First-principles data

At the PBE level, Zr2TaC2H2 in R-3m, No. 166 shows an energy of formation of -0.75 eV per atom.
According to r2SCAN+rVV10, TlSrI3 in Pnma has a volume of 40.1 Å³ per atom.
According to r²SCAN, LaCuZnAs2 in P3m1, No. 156 has an energy of formation of -0.85 eV per atom.
According to r2SCAN+rVV10, Eu2PO3N in P-1 has a volume of 13.7 Å³ per atom.
According to r²SCAN, Mo3B in Cmcm, No. 63 has a bulk modulus of 291 GPa.
At the PBE level, HfPd3 in Pm-3m, No. 221 shows an energy of formation of -0.85 eV per atom. Measurements on HfPd3 (P63/mmc) find a formation enthalpy of -0.917 eV per atom.
At the r²SCAN level, RbSbS2 in C2/c, No. 15 shows a density of 3.41 g/cm³, an energy above competing phases of -29 meV/atom and a cohesive energy of 3.16 eV/atom.
At the r2SCAN+U+rVV10 level, MnTiBr5 in Cm shows a density of 4.26 g/cm³.
At the r²SCAN level, Ra3Er4O9 in R-3 shows an energy of formation of -3.48 eV per atom.
At the r²SCAN level, Ba3FeN3 in P63/m, No. 176 shows a density of 5.38 g/cm³ and a states at Fermi level of 0.07 per eV per atom.
At the r²SCAN level, LiAlC in Pnma shows an energy of formation of -0.23 eV per atom.
According to r²SCAN, YMn2H4 in I41/a, No. 88 has a volume of 9.8 Å³ per atom.
At the r²SCAN level, CsTiO2 in Fd-3m, No. 227 shows a net moment of 0.24 μB per atom.
At the r²SCAN level, rhodium(III) sulfide (Rh2S3) in Pbcn, No. 60 shows a volume of 15.8 Å³ per atom. Measurements on it find a volume of 15.54 Å³/atom (diffraction).
According to r²SCAN, Ba2LuNbO6 in P21/c, No. 14 has a density of 7.13 g/cm³, an energy above competing phases of 176 meV/atom and a cohesive energy of 6.42 eV/atom.
According to r2SCAN+rVV10, CsCdScSe2S in Cmcm, No. 63 has a net moment of 0.00 μB per atom.